Task: estimate the rVV10 result for orthorhombic TiOCl (titanium(III) oxide chloride) (No. 59) (+3% equibiaxial strain in (001)).
Answer: calculated E$_{gap}$ 0.0 eV
As measured, unstrained TiOCl (orthorhombic FeOCl type, Pmmn) has a band gap of 2.0 eV (optical spectroscopy).

Task: estimate the PBE+D3(BJ) result for monoclinic ordered Hf$_{0.5}$Zr$_{0.5}$Cl$_4$ (No. 3) (+0.75% equibiaxial strain in (001)).
Answer: calculated E$_{gap}$ 3.6 eV

Task: estimate the r²SCAN result for Ruddlesden–Popper KLaTiO$_4$.
Answer: calculated E$_{gap}$ 2.9 eV
In experiments on it, the band gap is 4.09 eV (powder).

Q: What does HSE06+D3(BJ) give for hexagonal CsVBr$_3$ (No. 194) (+3% equibiaxial strain in (10$\bar{1}$0)) (remark: not the ground state)?
A: The calculated E$_{gap}$ is 3.3 eV.

Q: What does PBE give for AuNi2Sn (P-6m2)?
A: The calculated E$_{gap}$ is 0.0 eV.

Task: estimate the revPBE result for EuIr2Ge2 (I4/mmm).
Answer: calculated E$_{gap}$ 0.0 eV

Task: estimate the PBEsol result for tetragonal SrCaZr$_2$O$_6$ (No. 121) (+2% [001] uniaxial strain).
Answer: calculated E$_{gap}$ 3.7 eV

Q: What does GW (G0W0 from PBE) give for trigonal GaAl$_2$Sb$_3$ (No. 156) (+2.4% equibiaxial strain in (10$\bar{1}$0))?
A: The calculated E$_{gap}$ is 0.8 eV.

Q: What does PBE give for hexagonal Ta$_5$Ge$_3$ (No. 193)?
A: The calculated E$_{gap}$ is 0.0 eV.
Experimentally, Ta5Ge3 (α, I4/mcm) has a band gap of 0 eV (metallic, no gap).

Task: estimate the HSE06@PBE result for a sheet of Sn2NBr (+0.8% uniaxial strain in its plane, at right angles to a shortest lattice vector).
Answer: calculated E$_{gap}$ 1.1 eV

Q: What does B3LYP give for orthorhombic LiCuS$_2$ (No. 58) (using the LiAgS$_2$ cell parameters)?
A: The calculated E$_{gap}$ is 1.2 eV.

Q: What does r²SCAN give for cubic K$_2$TaNbO$_6$ (No. 225)?
A: The calculated E$_{gap}$ is 2.1 eV.
In the lab, KTa0.5Nb0.5O3 (alloy) shows a band gap of 3.6 eV.

Task: estimate the HSE06@PBE result for monoclinic SnPbCd$_2$Zn$_4$Te$_8$ (No. 6).
Answer: calculated E$_{gap}$ 1.3 eV

Task: estimate the PBE result for orthorhombic SnMoO$_5$ (No. 38).
Answer: calculated E$_{gap}$ 0.0 eV

Task: estimate the PBE result for cubic CoNiSi (No. 216) (using the PtNiSi cell parameters).
Answer: calculated E$_{gap}$ 0.0 eV

Q: What does HSEsol give for a two-dimensional (2D) nanosheet of GeBi$_2$Te$_4$ (+1% in-plane biaxial strain)?
A: The calculated E$_{gap}$ is 0.6 eV.

Q: What does PW91 give for orthorhombic NiGe (Pnma)?
A: The calculated E$_{gap}$ is 0.0 eV.

Task: estimate the PBEsol result for rhombohedral CuAuZn$_2$Ge$_2$ (No. 160) (-3% [0001] uniaxial strain).
Answer: calculated E$_{gap}$ 0.0 eV

Task: estimate the PBE result for β-gallia (No. 12) (+1% equibiaxial strain in (001)).
Answer: calculated E$_{gap}$ 1.8 eV
In the lab, unstrained Ga2O3 (C2/m) shows a band gap of 4.9 eV (bulk).

Task: estimate the optB88-vdW result for cubic perovskite strontium tin oxide.
Answer: calculated E$_{gap}$ 0.8 eV
Experimentally, SrSnO3 (Pnma) has a band gap of 4.16 eV.

Q: What does PBE0@PBE give for trigonal ordered WSe$_{1.25}$Te$_{0.75}$ (No. 156) (ε$_{biax}$ = -3.6% in the (0001) plane, all other strains zero)?
A: The calculated E$_{gap}$ is 1.6 eV.

Task: estimate the HSE06 result for rhombohedral ScInO$_3$ (No. 148).
Answer: calculated E$_{gap}$ 4.6 eV

Q: What does PBEsol give for hexagonal CuS (cupric sulfide) (No. 194) (using the CuSe cell parameters)?
A: The calculated E$_{gap}$ is 0.0 eV.

Q: What does HSEsol give for a two-dimensional (2D) nanosheet of ordered W$_{0.5}$Mo$_{0.5}$Se$_2$ (uniaxially strained in-plane by +0.75%, normal to a shortest lattice vector)?
A: The calculated E$_{gap}$ is 2.0 eV.

Task: estimate the LDA result for orthorhombic CuAgAl (No. 47).
Answer: calculated E$_{gap}$ 0.0 eV

Task: estimate the LAK result for orthorhombic GeSi$_2$ (No. 44).
Answer: calculated E$_{gap}$ 1.2 eV

Task: estimate the vdW-DF2 result for Hf3Zr3Al6C10 (P3m1) (at 10 GPa).
Answer: calculated E$_{gap}$ 0.0 eV

Q: What does rSCAN give for cubic antiperovskite Cu$_3$PdN (ε$_{biax}$ = +3% in the (110) plane, all other strains zero)?
A: The calculated E$_{gap}$ is 0.0 eV.

Task: estimate the PBE0 result for tetragonal ordered Hf$_{0.5}$Zr$_{0.5}$O$_2$ (No. 115).
Answer: calculated E$_{gap}$ 6.7 eV

Q: What does r²SCAN give for Ni2AgCuSn4 (P2/m)?
A: The calculated E$_{gap}$ is 0.0 eV.

Task: estimate the PBE result for a sheet of SnS (on the lattice of SnSe).
Answer: calculated E$_{gap}$ 1.6 eV

Q: What does LDA give for orthorhombic LiCrTiO$_4$ (lithium chromium titanium oxide) (No. 74) (+2.4% equibiaxial strain in (010))?
A: The calculated E$_{gap}$ is 0.8 eV.